DFT results

Ba2MgMoN4 [I-4] by r²SCAN with independent particles and HSE06's gap => electronic permittivity by independent particles 5.92, Abbe number 12.6, spread of the onset of absorption between polarisations 0.64 eV, limiting solar efficiency of a film 500 nm thick 4.5 %, absorption coefficient at 589 nm 0.00 per μm
HgCl [R3m] by HSE06+D3 => volume 27.0 Å³ per atom [expt.: HgCl (I4/mmm): volume = 27.35 Å³/atom (diffraction)]
ullmannite-type IrSbSe, temperature: 300 by DFT (r2SCAN) => lattice thermal conductivity in its best direction at 300 K by the Boltzmann equation in r2SCAN 16.25 W/(m K), lattice thermal conductivity in its worst direction at 300 K by the Boltzmann equation in r2SCAN 16.25 W/(m K), ratio of the best direction's lattice thermal conductivity to the worst's at 300 K by the Boltzmann equation in r2SCAN 1.00, mean lattice thermal conductivity with one isotope of each element at 300 K by the Boltzmann equation in r2SCAN 16.61 W/(m K), mean width of the phonons, as a share of their frequency, at 300 K by the Boltzmann equation in r2SCAN 0.2 %, share of the lattice thermal conductivity that is tunnelling between modes at 300 K by the Boltzmann equation in r2SCAN 1 %
Au2Zn2Sn [I4/mmm], wavelength: 633, thickness: 10 by PBEsol, for the best-conducting or the mean polarisation => energy of the lowest plasmon for the best-conducting or the mean polarisation 10.40 eV
FrUTaO6 [Pnma] by DFT (r2SCAN) => energy of formation -3.08 eV per atom
perovskite CaHfO3 by G₀W₀@r²SCAN => least direct gap by G0W0 from r2SCAN 6.88 eV, excess of the least direct gap over the band gap by G0W0 from r2SCAN 0.00 eV
Na2RuONBr5 [Pmn21] by hybrid DFT (HSE06) => calculated band gap 3.14 eV
BiAlB2S6 [P1] by r²SCAN+rVV10 => static permittivity 8.0
ScMgH4 [R-3m] by DFT (r2SCAN) => volume 8.9 Å³ per atom
CsRbPdC2 [P3m1] by DFT (r2SCAN) => volume 28.1 Å³ per atom
LuAgCdSe3 [Imm2] by r²SCAN+rVV10 => static permittivity 25.0
CuI [P4/nmm] by HSE06+D3 => volume 24.8 Å³ per atom [expt.: CuI (F-43m): volume = 27.74 Å³/atom (diffraction)]
BaBeSiO4 [P31c] by r²SCAN, static, by perturbation theory => powder-averaged static d 0.87 pm/V, largest static d for like polarisations 1.23 pm/V
Y3Ir [Pnma] by PBEsol, quasi-harmonic to first order => mean linear thermal expansion from 300 to 1000 K by PBEsol 11.2 10⁻⁶/K, mean linear thermal expansion at 300 K by PBEsol 10.8 10⁻⁶/K, mean Grüneisen parameter at 300 K by PBEsol 1.30, thermal pressure coefficient at 300 K by PBEsol 2.08 MPa/K
Ir3PtB [P3m1] by DFT (r2SCAN) => density 19.93 g/cm³, cohesive energy 6.67 eV/atom, states at Fermi level 0.76 per eV per atom
monoclinic V6C5 [C2/m] by DFT (r2SCAN) => energy of formation -0.66 eV per atom